Calculated properties

| crystal | symmetry | case | observed | functional | remark | result |
|---|---|---|---|---|---|---|
| Sc2CoIn | P4/mmm | -1.5% biaxial strain in the (100) plane, other dimensions held | - | DFT-HSE06 | - | density of states within about 0.2 eV of the Fermi level 0.361 states/eV per atom; spin polarisation near the Fermi level -4.04 %; largest spin moment on one atom 1.802 μB; energy relative to the unstrained cell 5.011 meV/atom; mean in-plane stress, positive in tension -2.914 GPa |
| La4Ti3O12 | R-3 | +2.4% biaxial strain in the (11-20) plane | La4Ti3O12 (R-3): optical gap 3.9 eV (at an unstated temperature, from a diffuse-reflectance Tauc plot, on a powder) | mBEEF | - | computed smallest direct gap 3.470 eV |
| magnesium monosulfide | P4₂/mnm | - | - | optB88-vdW | - | lowest optical phonon at the zone centre (negative if imaginary) 47.26 cm⁻¹ |
| LuNbSe4 | C2/c | - | - | SevenNet-l3i5 (machine-learned potential) | - | lowest optical phonon at the zone centre (negative if imaginary) 50.96 cm⁻¹ |
| InRuMg | Pmmm | - | - | PET-OMat-S (machine-learned potential) | - | lowest optical phonon at the zone centre (negative if imaginary) 115.9 cm⁻¹ |
| K2Na2SeTe | P4mm | - | - | DFT-PBEsol | - | volume 31.2 Å³/atom |
| Y2O2Te | I4/mmm | - | - | LAK | - | computed smallest direct gap 2.798 eV |
| Cu₂Ba₂STeSe | Cm | - | - | PET-MAD-S 1.6 (machine-learned potential) | without LO-TO splitting | highest zone-center phonon 264 cm-1 |